Re3Al2Si4 (C2) | DFT-PBEsol | electronic density of states near the Fermi level (within about 0.2 eV) 0.288 states/eV per atom | G_Hill 131.1 GPa | E_VRH 330.7 GPa | Hill-averaged Poisson ratio 0.262 | v_L (polycrystal) 6.345 km/s | v_t (polycrystal) 3.605 km/s
Au3Cu2 (Immm) | DFT-HSE06 | theoretical energy gap 0.0 eV
H4NF-III, +1.5% shear deformation between [110] and [001] | SCAN0 | theoretical energy gap 10.2 eV
Sc8S5O7 (C2) | DFT-PBEsol | directional harmonic mean hole mass ⟨1/m_h*⟩⁻¹ 0.727 m_e
NaLiCdTiO4 (I-4), -1.5% biaxial strain in the (001) plane | DFT-HSE06 | theoretical energy gap 4.5 eV
LaYCu2Al6 (Amm2) | DFT-r2SCAN | lowest ω_opt(Γ) (< 0 if imaginary) 101.7 cm-1
CdAlGaSe3Te (P1), +3% (100) biaxial strain, out-of-plane dimension fixed | DFT-HSE06 | theoretical lowest direct bandgap 2.371 eV
Ga6AlBi7 (R3m) | DFT-PBEsol (remark: doubtful; metallic, and in good metals electrons carry most of the heat; the lattice part leaves out scattering by electrons, so may be too high) | κ_l,avg (300 K) 9.694 W/m·K | basal-plane (⊥ c) lattice thermal conductivity at T = 300 K 10.02 W/m·K | lattice thermal conductivity (κ_xx + κ_yy + κ_zz)/3 at 300 K with one isotope per element 9.742 W/m·K
rutile SnO2, uniaxial strain ∥ [110]: +0.8% | HISS | cell volume per atom 12 A^3/atom [experiment: unstrained SnO2 (P42/mnm): volume 11.92 Å³/atom (diffraction)]
L12 MnPt3 (Pm-3m), +2% (111) biaxial strain, out-of-plane dimension fixed | PBEsol+SOC | electronic density of states near the Fermi level (within about 0.2 eV) 0.890 states/eV per atom | maximum atom-resolved spin moment 3.775 μB | max. abs. orbital moment on a single atom 0.014 μB [experiment: unstrained MnPt3 (Cu3Au type, Pm-3m): ordered moment 3.64 μB (for Mn)]
W6AlGa2C3 (Cm) | DFT-HSE06 | formation enthalpy 0.1 eV/atom
Cs2NaFeCl6 double perovskite (Fm-3m), +2.25% shear strain between [001] and [110] | mBEEF | magnetization M 0.5 Bohr magnetons per atom
Zn3S2Te (I-4m2) | GLLB-SC | theoretical lowest direct bandgap 2.032 eV
Au5Ag (P2/m) | DFT-HSE06 | electronic density of states near the Fermi level (within about 0.4 eV) 0.241 states/eV per atom
CuAuHgSiSe4 (I-4) | DFT-r2SCAN | calculated density 6.989 g/cc | mean distance to the closest neighbouring atom 2.408 Å | a-axis lattice constant 5.869 Å | length of lattice vector c 11.11 Å | average distance from Cu to its 4 nearest neighbors 2.402 Å | average distance from Au to its 4 nearest neighbors 2.600 Å
La2RhGa (Amm2) | DFT-PBEsol | electronic density of states near the Fermi level (within about 0.2 eV) 0.803 states/eV per atom | mean magnitude of the group velocity on the Fermi surface 3.035 10⁵ m/s | G_Hill 12.28 GPa | E_VRH 34.78 GPa | polarization-averaged intraband plasma energy 3.037 eV | direction-averaged resistivity scaling figure of merit (ρ_0λ) 19.79 10⁻¹⁶ Ω m²
Mg2Pt4Zn2B (I4/mmm) | DFT-PBEsol | compression modulus 158 GPa
HfSH2 (R3m), cell parameters taken from HfSeH2 | HISS (remark: without LO-TO splitting) | maximum zone-center phonon frequency (no LO-TO splitting) 1445 cm-1
MgGa2HfO6 (R3) | r2SCAN+D3(BJ) | formation enthalpy -2.8 eV/atom
Ge3PbC4 (P-6m2) | GFN1-xTB (tight binding) (remark: doubtful: it relaxed to a cell whose proportions differ from the given one's by over 8%) | electron effective mass 0.68 m_e
SnSi3 (R-3m) | MACE-MPA-0 (machine-learned potential) | lowest ω_opt(Γ) (< 0 if imaginary) 51.42 cm-1
La2Rh (R-3m) | PET-MAD-S 1.6 (machine-learned potential) (remark: without LO-TO splitting) | maximum zone-center phonon frequency (no LO-TO splitting) 135 cm-1
C15 NbCo2 (Fd-3m), uniaxial strain ∥ [111]: +3% | HSE12s (remark: without LO-TO splitting) | maximum zone-center phonon frequency (no LO-TO splitting) 423 cm-1
Mg4BeSe2Te3 (Imm2) | HSEsol | Debye characteristic temperature from elastic data 234.3 K